DFT results

With SevenNet-0 (machine-learned potential), we obtain for NaLaZr2O6 [Imm2] (+3.6% biaxial strain in the (001) plane) a wavenumber of the lowest-lying optical phonon at the Brillouin zone centre (negative if imaginary) of -44.09 cm⁻¹.
With PBE, we obtain for Mg3V5Fe [C2, no. 5] an E_form of 0.46 eV atom⁻¹.
Calculations on AlCu [P3m1, no. 156] with EAM (force field) (remark: doubtful: it relaxed to a cell whose proportions differ from the given one's by over 8%) yield a cell volume per atom of 14.3 Å³ per atom. As measured, AlCu (C2/m) has a volume of 14.03 Å³/atom (diffraction).
Calculations on NbTiAlC [P-6m2, no. 187] with PBE yield a density of states N(E) averaged over approximately EF ± 0.4 eV of 0.351 states/eV per atom.
With MACE-MPA-0 (machine-learned potential), we obtain for AlNbO4 [Pnc2, no. 30] (-1.5% biaxial strain in the (100) plane) a cell volume per atom of 10.3 Å³ per atom.
Calculations on LiNbO3-type MgSnO3 (-3% uniaxial strain along [0001], other dimensions held) with rigid-ion Morse (force field) yield a strain energy of 9.611 meV per atom and a uniaxial stress (+ tensile, − compressive) of -9.286 GPa.
With PBEsol, we obtain for BaCaZr2O6 [Amm2] (remark: doubtful) a harmonic mean of the directional hole effective masses of 1.829 mₑ.
With HSE06@PBE, we obtain for MgAl2N2F2 [F-43m, no. 216] a calculated band gap of 2.37 eV.
With LDA, we obtain for In3Ga2P5 [I-4m2, no. 119] (-2.4% uniaxial strain along [100]) a harmonic mean of the directional hole effective masses of 0.164 mₑ, a strain energy of 4.566 meV per atom and a uniaxial stress (+ tensile, − compressive) of -2.684 GPa.
With PBE, we obtain for Sn3SiO8 [Cmmm, no. 65] (+1% uniaxial strain along [001]) a lattice constant a of 6.579 Å, a b of 6.604 Å, a unit cell dimension c of 6.292 Å, a crystallographic density Dx of 6.223 g/cm3, an average distance from each atom to its closest neighbor of 1.930 Å and a min. O–1NN distance of 1.845 Å.
Calculations on CoFe [Pm-3m, no. 221] (+3% uniaxial strain along [111], other dimensions held) with RPBE yield a net magnetization of 2.29 μ_B/atom. Experimentally, unstrained Fe0.5Co0.5 (Pm-3m) has a saturation moment per atom of 2.42 μB (magnetization).
Calculations on In2Ga2SSe3 [P3m1, no. 156] (-1% biaxial strain in the (0001) plane) with r²SCAN+D3(BJ) yield an electron band mass of 0.16 mₑ.
Calculations on MgPbO2 [P4/nmm, no. 129] with LDA yield a cell volume per atom of 17.3 Å³ per atom.
Calculations on CaAl2ZrO6 [R32, no. 155] with PBE (remark: doubtful: it includes the strain energy of another functional's geometry) yield an E_form of -3.11 eV atom⁻¹.
With PBE, we obtain for W2Co3Ag [R-3m, no. 166] a cell volume per atom of 13.5 Å³ per atom.
Calculations on FeSi-type RuSi with PET-MAD-S 1.6 (machine-learned potential) yield a cell volume per atom of 13.1 Å³ per atom.